Simulation summary

At the DFT (r2SCAN) level, M-fergusonite lutetium niobate shows a ρ of 7.70 g/cc, a formation energy with respect to competing phases of -106 meV/atom and a crystal binding energy relative to isolated atoms of 7.08 eV/atom. According to r2SCAN+U+rVV10, AlMoI2Br4 (space group Pmc21) has a ΔEf of -0.89 eV/atom. According to a test of r2SCAN+rVV10's magnetic order (no splitting calculated), Rb2FeScO4 (space group Pc) has a mean AM spin splitting at the HSE06 level of 0.000 eV. According to DFT (r2SCAN), NaBTeO5 (space group C2) has a calculated band-gap energy of 2.92 eV. According to DFT (r2SCAN), TmPtCu3In (space group R3m) has a ρ of 11.75 g/cc, a formation energy with respect to competing phases of 24 meV/atom and a N(EF) of 0.41 per eV per atom. According to DFT (r2SCAN), BaNiC2 (space group I-4m2) has a ρ of 4.37 g/cc and a crystal binding energy relative to isolated atoms of 5.57 eV/atom. At the DFT (PBE) level, Rb2Au3Tl (space group Pmma) shows a cell volume per atom of 31.2 Å^3/atom. As measured, it has a volume of 28.76 Å³/atom (293 K, diffraction). According to DFT (r2SCAN), Fe3Rh (space group Fm-3m) has a ΔEf of -0.14 eV/atom. According to r2SCAN+rVV10, Sr2CuAuAs2 (space group Pmma) has a net magnetization of 0.00 μ_B/atom. At the DFT (r2SCAN) level, NaInSn (space group Pnma) shows a net magnetization of 0.00 μ_B/atom. According to r2SCAN+rVV10, Sr4OI6 (space group P63mc) has a calculated min. direct gap of 4.47 eV. According to r2SCAN+rVV10, KCu2Sb2 (space group I4/mmm) has a net magnetization of 0.00 μ_B/atom. According to DFT (r2SCAN), V3Ni5Pt4 (space group I4/mmm) has a net magnetization of 0.00 μ_B/atom. At the DFT (PBE) level, Li2ZrF6 (space group P-31m) shows a B0 of 55 GPa. According to r2SCAN0, potassium tetrafluorozincate (space group I4/mmm) has a net magnetization of 0.00 μ_B/atom. At the r2SCAN+rVV10 level, SrHf2O4F2 (space group P21/c) shows a net magnetization of 0.00 μ_B/atom.